Bi2O5Te (space group Cmc21, orthorhombic)
functional: r2SCAN+rVV10
remark: without LO-TO splitting
highest optical phonon frequency at Γ: 717 cm-1
experimental value: Bi2O5Te (Aem2): highest zone-centre phonon 762 cm⁻¹ (nanostructure, 20 nm, Raman)

Ba2GeO12Sr2Ti3 (space group Pn-3m, cubic)
functional: DD-RSH-CAM with spin-orbit coupling
computed electronic band gap: 4.72 eV

AlScSe3 (space group Cmc21, orthorhombic)
functional: rev-vdW-DF2
net spin moment: 0.00 μ_B/atom

AsCdNTh (space group P4/nmm, tetragonal)
functional: DFT (r2SCAN)
r2SCAN electronic dielectric constant: 11.80

Ge2HSi (space group P-3, trigonal)
functional: r2SCAN+rVV10
net spin moment: 0.00 μ_B/atom

rhombohedral Cr2Se3
functional: hybrid DFT (HSE06)
computed electronic band gap: 0.00 eV

BeNi2Si2 (space group P-3m1, trigonal)
functional: DFT-PBEsol
lowest plasma frequency ω_p along any direction: 5.22 eV
maximum directional plasma frequency ω_p,max: 5.32 eV
rms Fermi velocity: 7.24 10⁵ m/s
electron mean free path–resistivity product λρ_0: 13.2 10⁻¹⁶ Ω m²
best-axis resistivity scaling figure of merit ρ_0 × λ: 12.4 10⁻¹⁶ Ω m²
ρλ along the worst axis: 13.6 10⁻¹⁶ Ω m²

Au2S (space group Pn-3m, cubic)
functional: DFT (r2SCAN)
cell volume per atom: 24.5 Å3/atom
experimental value: volume 21.09 Å³/atom (diffraction)

CrSe6Sn2Tl (space group Cmcm, orthorhombic)
functional: r2SCAN+rVV10
density: 5.56 g/cc
E_compound − E_competing phases: -1 meV/atom
cohesive energy of the solid: 3.48 eV/atom

OsB (space group P-6m2)
functional: DFT (r2SCAN)
net spin moment: 0.00 μ_B/atom

O7Se2W (space group P1, triclinic)
functional: r2SCAN+rVV10
formation enthalpy: -1.32 eV/atom

thortveitite-type Ge2O7Sc2 (space group C2/m, monoclinic)
functional: DFT (r2SCAN)
net spin moment: 0.00 μ_B/atom

MoNiP8 (space group P-31c, trigonal)
functional: DFT-PBEsol
computed electronic band gap: 0.00 eV

KInCl4 (space group I41/a), gap: HSE06
functional: the Bethe-Salpeter equation (on r2SCAN's bands)
lowest singlet exciton binding energy from the Bethe–Salpeter equation: 1.488 eV
energy separation from S_1 to the first bright excitonic state: 14 meV
total oscillator strength density of the lowest-lying bright exciton: 0.45 per nm³
lowest bright exciton oscillator strength for optimally polarised light: 0.7 per nm³
E(S_1) − E(T_1): 302.1 meV

ordered Ba0.5Ca0.5NbO3 (space group Imm2, orthorhombic)
functional: r2SCAN, for the best-conducting or the mean polarisation
ħω_p of the lowest plasmon (most conductive polarisation or polarisation average): 2.07 eV

cinnabar (HgS) (space group P3221, trigonal)
functional: HSE06 with spin-orbit coupling
computed electronic band gap: 2.20 eV
experimental value: band gap 2.1 eV (red HgS)